[PBEsol] AgPd₆AuSn₄ [C2/m, no. 12], +1% biaxial strain in the (001) plane: volume = 17.0 Å³/atom
[PBEsol] 3C-SiC [F-43m], +2% biaxial strain in the (111) plane: volume = 10.7 Å³/atom; vs measured: unstrained SiC (F-43m): volume 10.35 Å³/atom (diffraction)
[PBE] Mo4GaTe8 [F-43m], +2% biaxial strain in the (001) plane: volume = 26.1 Å³/atom
[PET-MAD-S 1.6 (machine-learned potential)] MoHfSiN [R3m, no. 160]: volume = 13.7 Å³/atom